Computed values

Compound; Symmetry; Method; Volume [Å³/atom]; experiment
CsCuMo3O10; P2_1/m; DFT-HSE06; 15.2; -
Al5Mn2Ta; I4/mmm; DFT-r2SCAN; 14.5; -
PbSe2Sn; Cm; vdW-DF3-opt2; 27.7; -
Er6I10Pt; P-1; r2SCAN+rVV10; 36.1; -
AgHfO4Sc; Pmc2_1; DFT-r2SCAN; 12.4; -
AlCo2Ga3Rh2; Pn-3m; DFT-r2SCAN; 12.7; -
As7In8PS32; P-4; r2SCAN+rVV10; 25.1; -
CLa2; R-3m; r2SCAN+rVV10; 27.6; -
CZr2; P-3m1; r2SCAN+rVV10; 17.2; -
Bi2Te3; R-3m; r2SCAN+rVV10; 38.1; volume 33.95 Å³/atom (diffraction)
B2F14NiZn2; R-3; r2SCAN+rVV10; 11.0; -
LiGaSe2; I-42d; r2SCAN+rVV10; 23.0; LiGaSe2 (Pna21): volume 22.98 Å³/atom (diffraction)
ZrNi4As2; P42/mnm; DFT-r2SCAN; 13.2; -
Hg6InAs3Se12; R3m; r2SCAN+rVV10; 31.6; -
InO3V; Pnma; r2SCAN+U; 10.9; -
F6InTa; R-3; DFT-r2SCAN; 16.3; -
Ca2HInOS3; R-3m; HSE06+D3; 18.3; -
MgBe3Te2Se2; Pmn21; DFT-r2SCAN; 22.1; -
C15LiNb10S6Ta6Ti2; P31m; DFT-r2SCAN; 12.8; -
CoO6Sr2U; P2_1/c; r2SCAN+U; 13.8; -
Pd2TeTi3; I4/mmm; DFT-r2SCAN; 19.9; -
Ge2SmTc2; I4/mmm; DFT-r2SCAN; 18.5; -
FeN2O6; Pbca; r2SCAN+U+rVV10; 11.7; -
Hf5Au10Zn3In2; I4/mmm; DFT-r2SCAN; 18.1; -
N4Ti5; P-1; DFT-r2SCAN; 10.5; -
PtTa; P4/nmm; DFT-r2SCAN; 16.7; -
In8MoSb15Sn3TeZn4; Cm; r2SCAN+rVV10; 32.6; -
GaInS4Zn; I-4; r2SCAN+rVV10; 22.0; -
Cu3Ni5W; Amm2; DFT-r2SCAN; 11.3; -
In5Pt3; R-3m; DFT-r2SCAN; 20.8; -
CoCuGa2Ge; P3m1; DFT-r2SCAN; 14.1; -
Ag2InS4Sc; P2/m; r2SCAN+rVV10; 19.6; -